DFT results

ordered Na0.75Li0.25Cl0.75I0.25 in R3m, +1% (0001) biaxial strain | DFT-PBEsol | mean electron effective mass: 0.38 electron masses
Hf8O13 in R-3, -1.6% (10-10) biaxial strain | DFT-PBE | mean in-plane stress, positive in tension: -3.594 GPa
ordered W0.5Mo0.5Se0.75Te1.25 in Pm | rev-vdW-DF2 | volume: 25 Å³ per atom
ordered CdSe0.75Te0.25 in Pmm2 | Stillinger-Weber (force field) | bulk modulus: 50 GPa
PbSb2O6 in P-31m, +2.4% (10-10) biaxial strain | rev-vdW-DF2 | calculated band gap: 1.6 eV [lab value: PbSb2O6 (P-31m): optical gap 3.54 eV (taking the edge as indirect, at an unstated temperature, by diffuse reflectance, on a powder)]
TaAl in P4/mmm | PBE+rVV10L | lowest optical phonon at the zone centre (negative if imaginary): 213.9 cm⁻¹
InGaAl2As3Sb in P21, at 3 GPa | DFT (LDA) | calculated smallest direct gap: 0.709 eV
PdSeO3, two-dimensional crystal | DFT-PBE | ionization potential: 5.3 eV
rock salt CdO, at 8 GPa | DFT-PBEsol | volume: 12 Å³ per atom [lab value: CdO (Fm-3m) at ambient pressure: volume 12.94 Å³/atom (diffraction)]
Ba2CuO2Te in P4/mmm, +1% axial strain in the [001] direction | PET-OMat-S (machine-learned potential) | volume: 23 Å³ per atom
ordered Hf0.5Zr0.5O2 in Cmmm, +1% (001) biaxial strain | DFT-PBEsol (remark: doubtful) | mean electron effective mass: 0.85 electron masses
CsMnP in P4/nmm, spins alternating (001) planes | DFT (LDA) | net magnetic moment: 0.0 μB per atom